ordered Mg₀.₂₅Zn₀.₇₅O (space group Cmcm); r²SCAN; magnetic moment: 0.00 Bohr magnetons per atom
BeF₂ (space group C2/m); r²SCAN+rVV10; density ρ: 1.73 g/cm³; energy above the convex hull of competing phases: 28 meV/atom; atomisation energy per atom: 5.38 eV/atom [experiment: BeF2 (amorphous): density 1.986 g/cm³ (298 K); BeF2 (phase not stated): cohesive energy 5.13 eV per atom (heats of formation)]
BiAsO₃ (space group Pna2₁); r²SCAN; Wulff-shape surface energy Σγ_hkl A_hkl/ΣA_hkl: 0.35 J/m^2; area fraction of the dominant facet family in the Wulff shape: 41 %; ECS sphericity: 0.85; E_f of a 5 nm nanoparticle: -1.251 eV/atom
ZnMoTeO₆ (space group P2₁2₁2); HSE06; computed band gap: 4.22 eV
Ta₃Sn₂C₂ (space group R3̄m); r²SCAN; density ρ: 11.25 g/cm³; atomisation energy per atom: 6.83 eV/atom; total density of states (TDOS) at E_F: 0.30 per eV per atom
In4TiO8 (space group R3); HSE06; computed band gap: 3.42 eV
B₂CS (space group I4̄2d); HSE06; average volume per atom: 8.7 Å^3/atom
KH2PO4 (space group Fdd2); HSE06; computed smallest direct gap: 7.42 eV [experiment: KH2PO4 (I-42d): band gap 6.95 eV (298 K)]
Lu₃CuSiS₇ (space group P6₃); r²SCAN; density ρ: 5.99 g/cm³; energy above the convex hull of competing phases: 18 meV/atom; atomisation energy per atom: 5.17 eV/atom
ScSeS (space group P2₁/c); r²SCAN; magnetic moment: 0.00 Bohr magnetons per atom
TbBiCu₂O₂S₂ (space group P4mm), (102) slab; r²SCAN (remark: may be polar); γ_surf: 0.70 J/m^2
La₃Ti₂N₆ (space group I4/mmm); r²SCAN; average volume per atom: 14.6 Å^3/atom
B₅C₆N₅ (space group Cm); r²SCAN+rVV10; magnetic moment: 0.00 Bohr magnetons per atom
Zn₇CoSe₈ (space group F4̄3m); r²SCAN; B_0: 65 GPa
Zn₂SiS₄ (space group I4̄2m), (101) slab; r²SCAN; r2SCAN E_ads(H₂, molecular): -0.09 eV
ZnNi₃O₄ (space group Pm3̄m); r²SCAN+U; maximum local magnetic moment: 1.66 μB; magnetic polarization J: 0.00 T; energy gain of the FM state over the most stable alternative spin configuration: -110.8 meV per magnetic atom
LaGdO₃ (space group Pnma), (121) slab; r²SCAN; γ_surf: 1.03 J/m^2
Na₂Si₂O₅ (space group I4̄); r²SCAN; E_f: -2.67 eV/atom [experiment: Na2Si2O5 (SOL-A): formation enthalpy -590.36 kcal/mol (298 K)]
Ba₂Os₂Cu₄P₅ (space group I4/mmm), (001) slab; PBEsol; γ_surf: 0.74 J/m^2
Mg₂InPSe₂ (space group Imm2); HSE06 with spin-orbit coupling where it matters, averaged at 300 K, over all directions; ⟨m_h*⟩ (HSE06): 0.94 m0
HgBe₃Te₄ (space group Pmn2₁); r²SCAN+rVV10; computed band gap: 1.42 eV
Sr₄Ti₃GeO₁₂ (space group R3̄m); r²SCAN; E_f: -3.22 eV/atom
MgGa₂Se₄ (space group P2/m); HSE06; computed band gap: 2.13 eV [experiment: MgGa2Se4 (defect chalcopyrite-like, tetragonal, I-4): band gap 2.96 eV (powder, 300 K, UV-Vis-NIR diffuse reflectance)]
Ti₃Co₄Sb₃ (space group Imm2); r²SCAN; magnetic moment: 0.30 Bohr magnetons per atom
K₂H₂C(OH)₂ (space group P1̄); r²SCAN+rVV10; modulus of rigidity (G): 5 GPa; Young's modulus: 15 GPa
Sr₃Fe₂O₇ (space group I4/mmm); r²SCAN+U; density ρ: 5.41 g/cm³; total density of states (TDOS) at E_F: 0.093 per eV per atom
Bi₁₂AuTa₃O₂₈ (space group P1); HSE06; average volume per atom: 14.9 Å^3/atom
CoIr₂ (space group P3̄m1); r²SCAN; modulus of rigidity (G): 183 GPa; Young's modulus: 459 GPa
WC-type NbN, dilute Cu impurity; r²SCAN; copper heat of solution: 2.56 eV; ΔH_sol(Cu) at saturation: 2.56 eV; V(cell with one Cu solute) − V(pristine cell): -2.3 Å³; ΔH_sol(saturation) − ΔH_sol(elemental reference): 0.00 eV
Ti₁₁IrO₂₄ (space group Pmmm); r²SCAN+U; magnetic moment: 0.00 Bohr magnetons per atom
Hf₅TiC₆ (space group P4/mmm); r²SCAN; magnetic moment: 0.00 Bohr magnetons per atom
LaPaAl₈C₈ (space group P1̄); r²SCAN; E_f: -0.29 eV/atom